Calculated properties

## intermetallic AgAu (#51), 1 + 1 superlattice
DFT-HSE06 results
computed energy band gap: 0.00 eV

## Pb3SnTe4 (lead tin telluride) (#12)
MGGAC results
computed energy band gap: 0.97 eV

## In2SbAs (#123), 3 + 3 superlattice
DFT-HSE06 results
computed energy band gap: 0.00 eV
experiment: InAs0.50Sb0.50 (alloy, zinc blende, F-43m): band gap = 0.11 eV (film, 5 K, magneto-infrared transmission)

## intermetallic TiIrRh (#10), 1 + 1 superlattice
vdW-DF2 results
computed energy band gap: 0.00 eV

## intermetallic MoPd3 (#139)
DFT (LDA) results
computed energy band gap: 0.00 eV

## intermetallic AgAl (#11)
SCAN results
computed energy band gap: 0.00 eV

## L12 Al3Tm
PBEsol+SOC results
computed energy band gap: 0.00 eV

## Sc2Ir4SnGe (scandium iridium tin germanide) (#123), 1 + 1 superlattice
DFT-HSE06 results
computed energy band gap: 0.00 eV

## rock-salt MgSe (Fm-3m)
DFT-HSE06 results
computed energy band gap: 2.71 eV
experiment: MgSe (zincblende, F-43m): band gap = 4.0 eV

## Ca4Cu3Ag3Ga2 (R-3m), 1 + 1 superlattice
DFT-HSE06 results
computed energy band gap: 0.00 eV

## intermetallic TiTcPdAl (#216)
DFT (LDA) results
computed energy band gap: 0.00 eV

## TiCoGe (titanium cobalt germanide) (#62)
rSCAN results
computed energy band gap: 0.00 eV

## intermetallic YCd3 (#225)
M11-L results
computed energy band gap: 0.00 eV

## AlVO4 (aluminum vanadium oxide) (#227)
DFT-HSE06 results
computed energy band gap: 4.47 eV

## ZrWSe4 (R3m), 1 + 1 superlattice
DFT-HSE06 results
computed energy band gap: 0.00 eV

## Al2CuLiSe2S2 (#5), 1 + 1 superlattice
DD-PBE0 results
computed energy band gap: 3.40 eV

## SrNa2SeS (#156), 1 + 1 superlattice
SOGGA results
computed energy band gap: 2.50 eV

## LaFI2, sheet, two layers, turned 180°, I over F
LDA (VWN) results
computed energy band gap: 2.55 eV

## HfTiGe (hafnium titanium germanide) (#127), 1 + 1 superlattice
MS2 results
computed energy band gap: 0.00 eV

## Pt2Si (I4/mmm)
DFT-r2SCAN results
computed energy band gap: 0.00 eV

## intermetallic TiNb2 (#63)
DFT-HSE06 results
computed energy band gap: 0.00 eV

## Zn3Cd3S2Te4 (#6)
DFT (LDA) results
remark: doubtful: the gap is so narrow that the bands may be crossed or inverted
computed energy band gap: 0.02 eV

## Cd2Ag2RbCsSe4 (#115), 2 + 2 superlattice
DD-PBE0 results
computed energy band gap: 1.57 eV

## HfRbCsF4Br2 (#8), 1 + 1 superlattice
WC results
computed energy band gap: 4.98 eV

## intermetallic NbIr3 (#194)
WC results
computed energy band gap: 0.00 eV

## BiGd4SbO4 (#123), 1 + 1 superlattice
SOGGA results
computed energy band gap: 0.00 eV

## intermetallic FePdNi2 (#123)
DFT-PBEsol results
computed energy band gap: 0.00 eV

## intermetallic CoNiInBi (#31)
DFT-HSE06 results
computed energy band gap: 0.00 eV

## V4Ta2TiZrGe4 (#25), 1 + 1 superlattice
DFT-HSE06 results
computed energy band gap: 0.00 eV

## Co2Al2Ge (cobalt aluminum germanide) (#164)
vdW-DF-cx results
computed energy band gap: 0.00 eV

## Mg2SrAsP (#65), 1 + 1 superlattice
B1WC results
computed energy band gap: 1.22 eV

## intermetallic Ta5V5Cu2 (#51), 2 + 2 superlattice
r²SCAN+SOC results
computed energy band gap: 0.00 eV